Calculated properties

Calculations on TiNi5As in P4/mmm with optPBE-vdW yield a near-Fermi-level density of states (DOS, window half-width ≈ 0.2 eV) of 0.464 states/eV per atom. With TM, we obtain for NbSn2Se2S4 in C2/m a near-Fermi-level density of states (DOS, window half-width ≈ 0.2 eV) of 0.259 states/eV per atom. Calculations on Heusler MnCo2Sb in Fm-3m with PBEsol yield a near-Fermi-level density of states (DOS, window half-width ≈ 0.2 eV) of 0.745 states/eV per atom, a mean Fermi speed of 2.685 10⁵ m/s, an electron spin polarization in an energy window around EF of -41.84 %, a maximum spin magnetic moment on a single atom of 3.410 μ_B, a magnetocrystalline anisotropy energy (MAE, easy axis positive) of 0.000 meV atom⁻¹ and a magnetocrystalline anisotropy energy density (positive for an easy axis) of 0.000 MJ/m³. Calculations on bcc metallic silver (+2.4% uniaxial strain along [001]) with LDA yield a near-Fermi-level density of states (DOS, window half-width ≈ 0.2 eV) of 0.283 states/eV per atom, a mean Fermi speed of 13.68 10⁵ m/s and a longitudinal stress in uniaxial tension (+) or compression (−) of -1.360 GPa. With LDA, we obtain for CePt in R-3m a near-Fermi-level density of states (DOS, window half-width ≈ 0.2 eV) of 1.538 states/eV per atom and a mean Fermi speed of 3.542 10⁵ m/s. With LAK, we obtain for TiRu5Al4 in P4/mmm a near-Fermi-level density of states (DOS, window half-width ≈ 0.2 eV) of 0.678 states/eV per atom. Calculations on hexagonal close-packed nickel with LDA (VWN) yield a near-Fermi-level density of states (DOS, window half-width ≈ 0.2 eV) of 2.000 states/eV per atom, a mean Fermi speed of 1.961 10⁵ m/s, an electron spin polarization in an energy window around EF of -82.54 % and a maximum spin magnetic moment on a single atom of 0.619 μ_B. Measurements on Ni (Fm-3m) find an ordered moment of 0.6 μB (for Ni, reduced to saturation at 0 K). With BLYP, we obtain for La2Ni3ZnSb4 in P-4m2 (+0.5% uniaxial strain along [110]) (remark: doubtful: the average over energy may be far from the value at the Fermi level itself, and can even change the other way) a near-Fermi-level density of states (DOS, window half-width ≈ 0.2 eV) of 0.410 states/eV per atom. Calculations on LaFeO3 in P4/mbm with LDA yield a near-Fermi-level density of states (DOS, window half-width ≈ 0.2 eV) of 0.698 states/eV per atom, an electron spin polarization in an energy window around EF of -58.53 % and a maximum spin magnetic moment on a single atom of 2.650 μ_B. As measured, LaFeO3 (Pnma) has an ordered moment of 4.65 μB (for Fe, 43 K, neutron powder diffraction). With LDA, we obtain for FePtSe in P-3m1 (on the lattice of FeNiSe) a near-Fermi-level density of states (DOS, window half-width ≈ 0.2 eV) of 0.792 states/eV per atom, an electron spin polarization in an energy window around EF of -3.62 % and a maximum spin magnetic moment on a single atom of 0.936 μ_B. Calculations on BaSn5 in P6/mmm with HSE06 (remark: doubtful) yield a near-Fermi-level density of states (DOS, window half-width ≈ 0.2 eV) of 0.355 states/eV per atom. With r2SCAN, we obtain for Ti2Ag5 in I4/mmm a near-Fermi-level density of states (DOS, window half-width ≈ 0.2 eV) of 0.428 states/eV per atom. Calculations on Nb4CN3 in Cmmm with revTPSS yield a near-Fermi-level density of states (DOS, window half-width ≈ 0.2 eV) of 0.385 states/eV per atom. Calculations on L12 TiPd3 in Pm-3m (-3% biaxial strain in the (111) plane, other dimensions held) with AM05 yield a near-Fermi-level density of states (DOS, window half-width ≈ 0.2 eV) of 0.508 states/eV per atom and a mean Fermi speed of 2.222 10⁵ m/s. Calculations on La4Ir3Zn in Pmm2 with PBEsol yield a near-Fermi-level density of states (DOS, window half-width ≈ 0.2 eV) of 0.645 states/eV per atom. Calculations on Mg3Cu3Sb4 in P-43m with LDA yield a near-Fermi-level density of states (DOS, window half-width ≈ 0.2 eV) of 0.386 states/eV per atom. With TM, we obtain for Fe2Mn in P-3m1 a near-Fermi-level density of states (DOS, window half-width ≈ 0.2 eV) of 0.972 states/eV per atom, a mean Fermi speed of 3.375 10⁵ m/s, an electron spin polarization in an energy window around EF of 48.22 % and a maximum spin magnetic moment on a single atom of 2.037 μ_B. Calculations on HfNbSe2Te2 in P3m1 with BEEF-vdW yield a near-Fermi-level density of states (DOS, window half-width ≈ 0.2 eV) of 0.570 states/eV per atom. Calculations on Co3Ga in Pm-3m (-2% biaxial strain in the (001) plane) with r2SCAN yield a near-Fermi-level density of states (DOS, window half-width ≈ 0.2 eV) of 1.086 states/eV per atom, a mean Fermi speed of 2.322 10⁵ m/s, an electron spin polarization in an energy window around EF of -68.01 % and a maximum spin magnetic moment on a single atom of 1.749 μ_B. With PBEsol, we obtain for TaRuCo2 in P4/mmm (+1.2% uniaxial strain along [100]) a near-Fermi-level density of states (DOS, window half-width ≈ 0.2 eV) of 1.027 states/eV per atom, a mean Fermi speed of 3.221 10⁵ m/s, an E_strained − E_unstrained of 1.252 meV atom⁻¹ and a longitudinal stress in uniaxial tension (+) or compression (−) of 2.682 GPa. With BEEF-vdW, we obtain for FeCuGa2 in P4/mmm (+2.4% uniaxial strain along [001]) a near-Fermi-level density of states (DOS, window half-width ≈ 0.2 eV) of 0.628 states/eV per atom, a mean Fermi speed of 3.534 10⁵ m/s, an electron spin polarization in an energy window around EF of -52.70 %, a maximum spin magnetic moment on a single atom of 1.921 μ_B, an E_strained − E_unstrained of 1.099 meV atom⁻¹ and a longitudinal stress in uniaxial tension (+) or compression (−) of 0.889 GPa. Calculations on SrTaSb2 in R-3m with PBEsol yield a near-Fermi-level density of states (DOS, window half-width ≈ 0.2 eV) of 0.661 states/eV per atom and a mean Fermi speed of 3.567 10⁵ m/s. Calculations on AgInSn in F-43m with rSCAN yield a near-Fermi-level density of states (DOS, window half-width ≈ 0.2 eV) of 0.338 states/eV per atom and a mean Fermi speed of 9.474 10⁵ m/s. With rVV10, we obtain for SnSTe in P21/m a near-Fermi-level density of states (DOS, window half-width ≈ 0.2 eV) of 0.168 states/eV per atom and an E − E(P2/m) of -36.06 meV atom⁻¹.